Computed values

CsMg$_2$Cd$_2$As$_3$ (Pmmm); PBEsol+D3(BJ); cell volume per atom: 25 Å3/atom
YRhPb (P4/nmm); DFT-HSE06; cell volume per atom: 23 Å3/atom
BaAl$_2$PtSi (I4mm); PET-OMAD-S (machine-learned potential); cell volume per atom: 21 Å3/atom
Ca2MgO3 (P-3m1); PBEsol+D3(BJ); cell volume per atom: 12 Å3/atom
rock-salt niobium carbide (Fm$\bar{3}$m), +1.5% [111] uniaxial strain; DFT-PBEsol; cell volume per atom: 11 Å3/atom; vs experimental value: unstrained NbC (Fm-3m): volume = 11.16 Å³/atom (diffraction)
Cd6HfO8 (Fm-3m); DFT-r2SCAN; cell volume per atom: 14 Å3/atom
CuAu-type copper indium telluride; r2SCAN+D3(BJ)-ATM; cell volume per atom: 30 Å3/atom; vs experimental value: CuInTe2 (I-42d): volume = 29.33 Å³/atom (diffraction)
CdHg$_2$Zn$_2$Se$_5$ (I$\bar{4}$m2), under biaxial strain of +1% in the (001) plane; DFT-PBEsol; cell volume per atom: 26 Å3/atom
CdHgZnTe3 (Imm2); DFT-PBEsol; cell volume per atom: 32 Å3/atom
BePb$_2$SSe$_2$ (P$\bar{3}$m1); MACE-MPA-0 (machine-learned potential); cell volume per atom: 23 Å3/atom
Tl$_2$Ga$_2$AlAs$_5$ (R3m); DFT-PBEsol; cell volume per atom: 26 Å3/atom
Sn$_7$GeAs$_8$Se$_8$ (P2); rVV10; cell volume per atom: 30 Å3/atom